We ran DD-PBE0 on HgO (P3221) (+2% uniaxial strain along [11-20]) and found that its computed minimum direct band gap is 2.971 eV.
When Cl10 H6 Si4 Sn4 (P-1) is calculated with HSEsol, the computed minimum direct band gap is 4.168 eV.
When Ba1 O8 Sn1 V2 (P-3m1) (same cell size and shape as BaTiV2O8) is calculated with HSE, the computed minimum direct band gap is 5.044 eV.
We ran B3LYP on Pb5SnS3Te3 (P3m1) (-1.2% uniaxial strain along [0001]) and found that its computed minimum direct band gap is 1.156 eV.
When Ge1 N1 O2 Sc1 (Imma) is calculated with M05, the computed minimum direct band gap is 3.494 eV.
We ran HSE06+D3 on S2 W1 (P-6m2) (at 1.5 gigapascals) and found that its computed minimum direct band gap is 2.456 eV and its hole effective mass m_h* harmonically averaged over directions is 0.761 mₑ. When S2 W1 (P63/mmc) at ambient pressure is measured, the smallest direct gap is 1.97 eV (spectroscopic ellipsometry). When S2 W1 (single layer, P63/mmc) is measured, the hole mass is 0.39 m_e (monolayer, film, 300 K, parabolic fit of ARPES bands).
We ran HSE on Cd2ZnSSe2 (Cmc21) (+2.4% uniaxial strain along [100]) and found that its computed minimum direct band gap is 1.974 eV, its elastic strain energy is 2.412 meV/atom and its stress along the uniaxial loading direction (positive for tension) is 1.322 GPa.
When Cs1 H5 O8 P2 (P-1) ((100)-plane biaxial strain: +1.5%) is calculated with r²SCAN, the computed minimum direct band gap is 6.370 eV.
When In1 Sb1 Se2 Te1 (P3m1) is calculated with HSE06+D3(BJ), the computed minimum direct band gap is 0.779 eV.
We ran WC on SrNiH6 (R-3m) and found that its computed minimum direct band gap is 2.315 eV.
We ran r2SCAN0 on LaTlInSbSe4 (P2/m) and found that its computed minimum direct band gap is 1.921 eV.
We ran DD-RSH-CAM on WMoS4 (Amm2) and found that its computed minimum direct band gap is 2.169 eV. In the lab, Mo0.5W0.5S2 (alloy, 2H, P63/mmc) shows a smallest direct gap of 1.94 eV (80 K, reflectance spectroscopy).
When Ca4 Se5 Zn1 (R-3m) is calculated with r²SCAN, the computed minimum direct band gap is 2.566 eV.
When B3 AlAs is calculated with GW (G0W0 from PBE), the computed minimum direct band gap is 2.969 eV. When it is measured, the smallest direct gap is 2.95 eV (zincblende, 300 K).
When gamma-TeO2 is calculated with rVV10 (remark: doubtful: it relaxed to a cell whose proportions differ from the given one's by over 8%), the computed minimum direct band gap is 2.969 eV. As measured, TeO2 (alpha-TeO2 (paratellurite), P41212) has a smallest direct gap of 3.79 eV (powder, diffuse reflectance spectroscopy).
We ran optB86b-vdW on Cd3 Se1 Sn2 Te4 (Cm) and found that its computed minimum direct band gap is 1.018 eV.
We ran GW (G0W0 from r2SCAN) on S1 Se1 Te4 Zn6 (Cm) and found that its computed minimum direct band gap is 2.314 eV.
We ran GW (G0W0 from r2SCAN) on ordered In0.4Al0.6N (C2/m) ((001)-plane biaxial strain: +1%) and found that its computed minimum direct band gap is 3.277 eV.
We ran SCAN0 on Ga1 Lu1 O3 (P2/m) and found that its computed minimum direct band gap is 4.335 eV.
When OsS2 (Pnnm) is calculated with TPSS, the computed minimum direct band gap is 0.746 eV.
We ran AM05 on Mg1 S6 Zn5 (C222) (-3% axial strain along [001] at fixed cross-section) and found that its computed minimum direct band gap is 2.595 eV.
We ran GW (G0W0 from r2SCAN) on Ni1 Pd1 S4 Sr2 (C2/m) and found that its computed minimum direct band gap is 0.779 eV.
We ran GAM on K2 O4 U1 (Cmmm) and found that its computed minimum direct band gap is 1.758 eV.
We ran HSE on Al1 Bi1 Cu2 Se4 (I-42m) and found that its computed minimum direct band gap is 1.502 eV and its median ħω of optical transitions is 4.937 eV.
When Al5 In1 P6 (C222) is calculated with HSE06@PBE, the computed minimum direct band gap is 2.344 eV.
We ran HSE06+D3 on Bi2 Sb4 Se1 Te8 (Cm) ((001) in-plane biaxial strain of +3.6%, no out-of-plane cell relaxation) and found that its computed minimum direct band gap is 0.637 eV, its elastic strain energy is 22.31 meV/atom and its average in-plane stress (tensile positive) is 2.811 GPa.
When wolframite-type InNbO4 (+1.5% axial strain in the [010] direction) is calculated with LAK, the computed minimum direct band gap is 3.629 eV.
We ran r²SCAN on Al1 F6 Rb3 (I4/m) and found that its computed minimum direct band gap is 7.325 eV.
When Al1 As4 B3 (Amm2) is calculated with PBEsol+D3, the computed minimum direct band gap is 0.409 eV.
We ran HSE06@PBE on Bi1 O10 Sb2 Ta1 (Cm) (at 8 gigapascals) and found that its computed minimum direct band gap is 2.262 eV.
We ran r2SCANh on CHF3 (P63) (at 8 GPa) and found that its computed minimum direct band gap is 12.22 eV.
We ran HSE on paraelectric BaAl2O4 (+2.4% axial strain in the [0001] direction) and found that its computed minimum direct band gap is 5.754 eV, its elastic strain energy is 5.128 meV/atom and its stress along the uniaxial loading direction (positive for tension) is 4.726 GPa. In the lab, BaAl2O4 (P63) shows an optical gap of 6.5 eV (roughly, at 10 K, by ultraviolet excitation spectroscopy, on a powder).